Q: What does r2SCAN give for Co3Cu3Al2 [R-3m]?
A: The magnetization M is 0.49 μB per atom.

Task: estimate the r²SCAN+D3(BJ) result for ZrSnS2Se2 [P3m1].
Answer: theoretical largest gap near EF 0.873 eV and theoretical electronic gap between occupied and empty levels 0.873 eV

Task: estimate the PBE result for a neutral missing Li atom (site 1 of 5) in Li4Mg2SiSn [Cmm2] (pure-element reservoirs, 32-atom supercell) (remark: doubtful: it includes the strain energy of another functional's geometry).
Answer: defect formation energy 0.12 eV

Q: What does PBEsol give for YSc3InN5 [Imm2]?
A: The lattice constant a is 3.251 Å, the b lattice parameter is 4.622 Å and the c-axis lattice parameter is 16.14 Å.

Task: estimate the PBE result for a neutral missing Ge atom (next to 4 Ge) in Ge3Sn [P-4m2] (32-atom supercell).
Answer: average displacement of first-nearest-neighbor atoms away from the defect site -0.400 Å and maximum atomic displacement in the host lattice 0.427 Å

Q: What does PBE give for InGaAsBi [R3m] (remark: without LO-TO splitting)?
A: The ω_max(Γ) is 226 cm⁻¹.

Q: What does Stillinger-Weber (force field) give for ZnHg3Te4 [P-43m]?
A: The highest Γ-point phonon frequency of the simulation cell is 247.9 cm⁻¹ and the energy of mixing ΔE_mix (reference states: HgTe and ZnTe, both in space group F-43m) is 5.439 meV atom⁻¹.

Q: What does LDA give for Na3InCo2O6 [C2/m] (remark: doubtful)?
A: The hole conductivity effective mass (directional harmonic mean) is 3.522 m0.

Q: What does HSE06 give for a neutral missing Ge atom in TiGeO4 [I4_1/a] (24-atom supercell) (remark: doubtful)?
A: The theoretical largest gap near EF is 1.596 eV.

Task: estimate the PBE+D3(BJ) result for the Li2Si (11-20) surface [R-3m] (8.6 Å slab).
Answer: N(E) within ~0.2 eV of EF 0.183 states/eV per atom

Task: estimate the PBEsol result for WTeMoO9 [P3m1] (remark: doubtful).
Answer: hole conductivity effective mass (directional harmonic mean) 1.502 m0

Q: What does PBEsol give for Mg4SnSiGe2O12 [P1]?
A: The E_f is -2.20 eV/atom.

Task: estimate the PBE result for Zn substituting for Al in AlSb [P3m1] (1 in 18).
Answer: lattice constant a 4.390 Å, c-axis lattice parameter 7.225 Å, ⟨d⟩ from the doped site to its 4 NNs 2.660 Å and relative change in volume per atom -0.312 %

Q: What does PBEsol give for As replacing Si in SiGe [Iba2] (dopant: As, 25%)?
A: The N(E) within ~0.4 eV of EF is 0.301 states/eV per atom.

Q: What does PBEsol give for ScInN2 [P2/m]?
A: The one-third of the trace of the high-frequency dielectric tensor is 9.406 and the isotropically averaged refractive index n(λ → ∞) is 3.067.

Q: What does PBEsol give for BaCaSn2O6 [Fm-3m]?
A: The me* is 0.19 m0.

Q: What does r²SCAN+rVV10 give for Si substituting for Ge in ThRu2Ge2 [I4/mmm] (1 in 10)?
A: The N(E) within ~0.4 eV of EF is 0.433 states/eV per atom.

Q: What does PBE give for the (11-20) surface of MgBe3O4 [P3m1] (5.7 Å film)?
A: The theoretical lowest direct band-gap energy E_dir is 4.098 eV.

Task: estimate the PET-OMat-S (machine-learned potential) result for AgPTe3 [C2/m].
Answer: E_f 0.08 eV/atom

As measured, Si (Fd-3m) has a shear modulus of 64.1 GPa, a Young's modulus of 169 GPa (diamond, 298 K, in the (111) plane), a C11 of 165.6 GPa (cubic, single crystal), a C12 of 65.2 GPa (single crystal, 300 K), a C44 of 79.56 GPa (cubic, single crystal) and a Poisson's ratio of 0.28 (298 K).
Task: estimate the GFN1-xTB (tight binding) result for diamond cubic silicon.
Answer: polycrystalline shear modulus in the Voigt-Reuss-Hill approximation 47.10 GPa, Hill-averaged Young's modulus 119.0 GPa, c11 129.4 GPa, c12 61.33 GPa, c44 58.53 GPa and Poisson's ratio (Voigt–Reuss–Hill average) 0.264

Task: estimate the PBEsol result for the (001) surface of argutite (germania) (7.3 Å slab) (remark: doubtful: it includes the strain energy of another functional's geometry).
Answer: surface energy per unit area 2.47 J/m²

Task: estimate the GFN1-xTB (tight binding) result for SnSi7 [Pm].
Answer: volume per atom 23.0 Å^3/atom

Task: estimate the PBE+D3(BJ) result for an atomically thin sheet of antimony triselenide (Sb2Se3) [Pnma] (1L) (remark: doubtful).
Answer: hole conductivity effective mass (directional harmonic mean) 0.569 m0

Q: What does PBEsol give for a neutral missing P atom in CdSnPAs [R3m] (28-atom supercell)?
A: The average displacement of first-nearest-neighbor atoms away from the defect site is -0.199 Å and the maximum atomic displacement in the host lattice is 0.360 Å.

Q: What does PBEsol give for the YAl3N4 (100) surface [C2/m] (9.9 Å slab)?
A: The EA is 2.71 eV.

In the lab, the (001) surface of TiO2 (P42/mnm) shows an ionisation energy of 7.36 eV (single crystal, (001) face, photoelectron spectroscopy).
Task: estimate the PBEsol result for the rutile titanium dioxide (001) surface [P4_2/mnm] (7.4 Å slab).
Answer: ionisation energy 5.71 eV

Task: estimate the PBEsol result for Pb4Si5Ge3 [P3m1].
Answer: theoretical Eg 0.00 eV

Task: estimate the PBE result for the TiHfCN (110) surface [P4/mmm] (8.9 Å slab).
Answer: N(E) within ~0.2 eV of EF 0.257 states/eV per atom

Task: estimate the r2SCAN result for Zn15P2S13 [Cm] (middle one of the dopant pairs) (remark: doubtful).
Answer: defect–defect interaction energy (negative if attractive) -0.070 eV

Q: What does PBEsol give for IrGa3 [P4_2/mnm]?
A: The N(E) within ~0.4 eV of EF is 0.203 states/eV per atom.

Q: What does PBEsol give for the (100) surface of HZO (HfZrO4) [P2_1] (5.0 Å slab)?
A: The EA is 3.86 eV.

Task: estimate the LDA result for the (110) surface of 3C-SiC [F-43m] (15.5 Å film, hydrogen-capped).
Answer: EA 3.58 eV